First-principles data

[r²SCAN] monoclinic P4S3Sc8 [C2/m]: 44 component of the elastic stiffness tensor in Voigt notation = 54.0 GPa, 55 component of the elastic stiffness tensor in Voigt notation = 53.5 GPa, 66 component of the elastic stiffness tensor in Voigt notation = 51.6 GPa, 15 component of the elastic stiffness tensor in Voigt notation = 0.7 GPa, 25 component of the elastic stiffness tensor in Voigt notation = 1.2 GPa, 35 component of the elastic stiffness tensor in Voigt notation = 0.7 GPa
[r²SCAN] tetragonal Cu3Ge4La2Sn [P-4m2]: interband ε_2 at 0.5 eV = 68, interband ε_2 at 0.75 eV = 43, interband ε_2 at 1 eV = 37, interband ε_2 at 1.25 eV = 35, interband ε_2 at 1.5 eV = 30, interband ε_2 at 2 eV = 24
[r2SCAN+rVV10 shifted to the HSE06 gap] monoclinic Bi2Na3NpTe6 [C2/m]: RI (λ = 589 nm, ⊥ ab plane) = 3.27, refractive index for 589 nm light polarised parallel to the b-axis = 3.65, refractive index along the a axis at 589 nm = 3.65
[r²SCAN] tetragonal FePPd4Pt [P4/mmm]: ħω_p = 3.11 eV, root mean square (RMS) electron velocity on the Fermi surface = 4.60 ×10⁵ m/s, figure of merit ρ_0λ = 25.7 ×10⁻¹⁶ Ω m², ħω_p,min = 2.61 eV, maximum plasma energy ħω_p = 3.33 eV, figure of merit ρλ along the optimal transport axis = 21.0 ×10⁻¹⁶ Ω m²
[HSE06] rhombohedral Br2Ni [R-3m]: calculated band gap = 3.4 eV [expt.: band gap = 3.5 eV (single crystal, 100 K, photoconductivity)]
[r2SCAN+rVV10] monoclinic ordered Cs0.5Rb0.5SbSe2 [C2]: calculated band gap = 1.7 eV
[r²SCAN] monoclinic BrCe2S5Sb [P21/c]: spontaneous magnetization = 0.11 T
[r²SCAN] hexagonal CCaFKO3 [P-6m2]: ⟨q_Bader⟩(K) = 0.88 e, ⟨q_Bader⟩(Ca) = 1.65 e, ⟨q_Bader⟩(C) = 2.34 e, ⟨q_Bader⟩(O) = -1.34 e, ⟨q_Bader⟩(F) = -0.85 e
[r2SCAN+rVV10 shifted to the HSE06 gap] hydrochlorothiazide form I (C7H8ClN3O4S2): refractive index for 589 nm light polarised parallel to the b-axis = 1.60, index of refraction at 4° to the a-axis for a wavelength of 589 nm = 1.78, refractive index at 589 nm for light polarized nearly perpendicular to the ab plane = 1.97
[r²SCAN] tetragonal ordered TaGa1.5Al1.5 [P-4m2]: closest Al–Al contact distance = 2.69 Å, shortest Ga–Al bond length = 2.69 Å, shortest Ta–Ga bond length = 2.69 Å
[r²SCAN] monoclinic AsAu2P2 [C2/m]: K/μ = 2.63, speed of sound (longitudinal) = 3.91 km/s, shear-wave speed c_s = 1.96 km/s, Debye velocity = 2.20 km/s, T_D = 241 K, minimum lattice thermal conductivity = 0.59 W m⁻¹ K⁻¹
[r2SCAN+rVV10] triclinic C12H24N10O8Zn [P-1]: energy spacing of the two uppermost valence bands = 0.46 eV
[r2SCAN+rVV10 shifted to the HSE06 gap] triclinic PuS4SiTl [P-1]: threshold energy for direct absorption of 1 per micrometer = 2.86 eV, calculated absorption onset energy minus bandgap = 0.11 eV, threshold energy for direct absorption of 10 per micrometer = 4.48 eV, direct optical absorption coefficient α at λ = 589 nm = 0.00 per μm, η_max of an ideal 0.5 μm thick solar cell (direct transitions only) = 5.9 %
[r²SCAN] tetragonal Ca3In4Sc [P4/mmm]: average QTAIM atomic volume of Ca = 15.4 Å^3, average QTAIM atomic volume of Sc = 13.9 Å^3, average QTAIM atomic volume of In = 38.2 Å^3
[r²SCAN] Hf6In2Al [P-62m]: hyperbolic bandwidth = 0.00 eV, average interband contribution to Im(ε) in the 800–2500 nm range = 29
[r²SCAN] orthorhombic PPt2 [Cmc21]: ⟨q_Bader⟩(Pt) = -0.16 e, ⟨q_Bader⟩(P) = 0.32 e
[r²SCAN] PbRh3O6 [Cmmm]: heat of formation = -1.0 eV atom⁻¹
[r²SCAN] rhombohedral MgZn17Zr [R3m]: interband ε_2 at 3 eV = 23, interband ε_2 at 5 eV = 4.1
[r²SCAN] orthorhombic Sc3Si5 [Fdd2]: atomic volume = 17 Å³ per atom
[r2SCAN + spin-orbit coupling] HgSb2S4 [C2/m]: valence-band spin splitting = 0.00 meV, linear-in-k valence-band spin-splitting parameter = 0.00 eV Å, conduction-band spin splitting Δ_c = 0.00 meV, conduction-band spin-splitting coefficient α = 0.00 eV Å
[r²SCAN] monoclinic SbSi2Ti8 [C2/m]: heat of formation = -0.5 eV atom⁻¹
[r2SCAN+U+rVV10] trigonal Br6CsScV [P312]: N_V (300 K) = 1.2e+21 per cm³, splitting between the top valence band and the next same-spin band = 0.00 eV, splitting between the highest spin-up and highest spin-down valence states = 1.59 eV
[r²SCAN] tetragonal Hf3Pd12Y [P4/mmm]: L* value = 82, CIELAB a* (+ red, − green) = -2, CIELAB yellow-blue coordinate b* = -3, CIELAB chroma C* = 4
[r²SCAN] tetragonal Bi2GdIO4 [P4/mmm]: largest spin magnetic moment in an atom-centered sphere = 6.89 μB